Computed values

formula  symmetry  method  static relative permittivity  measured
ZnBeS₂  Pmc2₁, #26  r2SCAN  7.9  -
K₂SrV₄O₁₂  P4/nbm, #125  r2SCAN  8.2  -
La₁₃Gd₃O₂₄  C2, #5  r2SCAN and HSE06  16.8  -
half-Heusler LiCdAs  F4̄3m, #216  r2SCAN  19.3  -
BaCuAsS₄  I4̄, #82  r2SCAN and r2SCAN+rVV10  10.7  -
LaYO₂(O₂)  Cm, #8  r2SCAN  14.3  -
Mg(IO3)2  P21  r2SCAN  6.8  -
RbP₄N₇  Pnma, #62  r2SCAN  8.2  -
stillwellite-type PrGeBO₅  P3₁, #144  r2SCAN  10.4  -
Ba₅Gd₈Zn₄O₂₁  I4/m, #87  r2SCAN and HSE06  20.5  -
ammonium beryllium phosphate  Pna2₁, #33  r2SCAN  6.6  -
Sr₃Gd₄O₉  R3, #146  r2SCAN and HSE06  18.4  -
SrSn₄(PO₄)₆  R3̄, #148  r2SCAN  7.7  -
SrLa2Te4  I-42d  r2SCAN and r2SCAN+rVV10  19.2  -
Sr2FeGaO5  Cmc21  r2SCAN+U and HSE06  17.4  -
BaMgBiF  P4/nmm, #129  r2SCAN and r2SCAN+rVV10  14.8  -
Ba2Zn2B6O13  P-1  r2SCAN  9.0  -
orthorhombic calcium metatantalate  -  r2SCAN  40.1  CaTa2O6 (phase not stated): static permittivity 21.2 (microwave dielectric ceramic)
Sr₂LaSbO₆  P2₁/c, #14  r2SCAN  17.8  Sr2LaSbO6 (cubic): static permittivity 13.6 (at 1 MHz)
aluminum chloride  C2/m, #12  r2SCAN and r2SCAN+rVV10  5.4  -
delta-lithium aluminate  -  r2SCAN  14.3  -
K₂PdP₂  Cmcm, #63  r2SCAN and r2SCAN+rVV10  10.9  -
β-zinc pyrovanadate  -  r2SCAN  41.5  Zn2V2O7 (C2/c): static permittivity 9.67 (polycrystal, microwave dielectric measurement)
CsTiF4  P4/nmm  r2SCAN+U and HSE06  8.0  -